First-principles data

HSE06 gives Al2Ga2Sb3P (space group Cmm2) a theoretical band gap of 0.8 eV.

PET-OMAD-S (machine-learned potential) gives AgCu2AsTe4 (space group I-42m) (-0.8% biaxial strain in the (001) plane) a lowest optical phonon at the zone centre (negative if imaginary) of 31.17 cm⁻¹.

PBEsol+D3(BJ) gives Ga5AlP4Sb2 (space group Pmm2) a theoretical smallest direct gap of 0.336 eV.

PBEsol predicts that Y2AlSi2 (space group Immm) (+1% biaxial strain in the (001) plane) has a lowest optical phonon at the zone centre (negative if imaginary) of 138.4 cm⁻¹.

PBEsol gives YRuAl2 (space group Cmcm) a bulk modulus of 97 GPa.

HISS gives Zr2CoNi (space group P21/m) (at 12 GPa) a density of states within about 0.2 eV of the Fermi level of 0.548 states/eV per atom.

rSCAN predicts that Ca2SnSe2S (space group Imm2) has a volume of 26 Å³ per atom.

rev-vdW-DF2 predicts that NbWSSe3 (space group P3m1) (at 2 GPa) has a volume of 20 Å³ per atom.

LAK predicts that Ge3SiO8 (space group R-3) (on the lattice of Sn3SiO8) has a theoretical band gap of 0.3 eV.

PBEsol+DMFT gives MnGaGe (space group P4/nmm) (-2.4% uniaxial strain along [100], other dimensions held) a largest lasting moment of a d shell in the paramagnet of 2.310 μB and a largest instantaneous moment of a d shell of 2.830 μB.

r2SCAN predicts that Mg2Hg2S3Se (space group R3m) (-3% biaxial strain in the (11-20) plane, other dimensions held) (remark: without LO-TO splitting) has a highest zone-center phonon frequency of 387 cm⁻¹.

LDA predicts that SrInF6 (space group Fm-3m) has a volume of 21 Å³ per atom.

CHGNet 0.3.0 (machine-learned potential) predicts that TaMo5 (space group P2/m) (remark: without LO-TO splitting) has a highest zone-center phonon frequency of 159 cm⁻¹.

rVV10 gives As4Se3 (tetraarsenic triselenide) (space group R-3m) a lowest optical phonon at the zone centre (negative if imaginary) of 26.22 cm⁻¹.

PBE0+SOC predicts that MgIn2SnAs4 (space group I-42m) (at 0.5 GPa) has a theoretical smallest direct gap of 1.392 eV.

MACE-MPA-0 (machine-learned potential) predicts that Ni3PdIn8 (space group Pm-3m) has a volume of 21 Å³ per atom.

PBEsol gives Ni5SiAs (space group P4/mmm) a volume of 11 Å³ per atom.

As measured, unstrained CdS (P63mc) has a volume of 25.12 Å³/atom (diffraction). optB88-vdW predicts that greenockite (cadmium sulfide) (+3% uniaxial strain along [0001]) has a volume of 26 Å³ per atom.

HSE06 predicts that ZrAuGa (space group F-43m) has a theoretical smallest direct gap of 1.029 eV, a shear modulus (Hill average) of 58.01 GPa, a Young's modulus (Hill average) of 151.4 GPa, an elastic constant C11 of 183.6 GPa, an elastic constant C12 of 101.8 GPa and an elastic constant C44 of 73.32 GPa.

r2SCAN predicts that SrAl2C2 (space group P-3m1) (+0.5% biaxial strain in the (0001) plane) has a volume of 14 Å³ per atom.

vdW-DF-C09 gives LaY2Au2Zn (space group I4mm) a density of states within about 0.4 eV of the Fermi level of 0.801 states/eV per atom.

r2SCAN predicts that MgZnAg2 (space group Fm-3m) has a density of states within about 0.2 eV of the Fermi level of 0.248 states/eV per atom, a mean Fermi velocity of 14.00 10⁵ m/s, a Drude plasma energy (mean over directions) of 8.911 eV and a resistivity times mean free path, ρλ (mean over directions) of 8.855 10⁻¹⁶ Ω m².

PET-MAD-S 1.6 (machine-learned potential) gives WS3 (tungsten trisulfide) (space group P4/nmm) (remark: doubtful: it relaxed to a cell whose proportions differ from the given one's by over 8%) a volume of 28 Å³ per atom.

rVV10 predicts that Tl2Pb2S3 (space group C2/m) (-1% biaxial strain in the (001) plane) has an energy relative to the unstrained cell of 1.212 meV/atom and a mean in-plane stress, positive in tension of -0.689 GPa.